When a sheet of In4Ga2TeSe5 (Cm) (1 layer) is calculated with PBE+D3(BJ), the cleaving energy is 0.31 J/m². We ran r2SCAN on MgZn3F8 (Immm) and found that its volumetric mass density is 4.535 g/cm3, its average nearest-neighbor distance is 2.000 angstrom, its cell length a is 6.216 angstrom, its b lattice parameter is 6.619 angstrom, its c is 6.629 angstrom and its Mg–neighbour distance averaged over the 6 closest atoms is 1.995 angstrom. In the lab, Al2O3 (phase not stated) shows a mean surface energy of 0.905 J/m² (face). We ran PBE on a (110)-oriented theta-aluminium oxide surface (5.7 Å film) and found that its surface energy γ is 1.41 J/m². When Li2NiW2O8 (P-1) is measured, the ordered moment is 1.8 μB (for Ni, at 1.5 K, by neutron diffraction, on a powder). When Li2NiW2O8 (P-1) is calculated with PBE, the maximum local spin moment is 1.569 μ_B. When a 2D slab of TaMoSe3S is calculated with LDA, the calculated E_gap is 0.00 eV. When CdZn4S5 (R3m) is calculated with MACE-MPA-0 (machine-learned potential) (remark: without LO-TO splitting), the top zone-centre optical mode is 320 1/cm. We ran PBE+D3(BJ) on a 2D slab of TiSSe (P63mc) (2 layers) (remark: doubtful) and found that its E_vac − E_CBM is 5.87 eV. We ran PBE on Ge replacing P (Ge_P) in InAlPAs (P3m1) (1 in 9) and found that its cell length a is 4.101 angstrom, its c is 6.853 angstrom, its average distance from the dopant site to its 4 nearest neighbors is 2.514 angstrom and its ΔV_atom/V_atom is 0.534 %. When the neutral S vacancy (V_S) in sphalerite (zinc(II) sulfide) (32-atom cell, S-rich) is calculated with PBEsol, the defect formation enthalpy ΔH_f is 3.78 eV. We ran PET-MAD-S 1.6 (machine-learned potential) on KNaPbPN (Pmm2) and found that its V/N is 26.2 Å³/atom. We ran rev-vdW-DF2 on a sheet of YCl (R-3m) (1 layer) and found that its ΔH_f is -1.56 eV/atom. We ran LDA on S replacing N (S_N) in zirconium mononitride (ZrN) (P-3m1) (1 in 18) and found that its N(E) within ~0.4 eV of E_F is 0.399 states/eV per atom.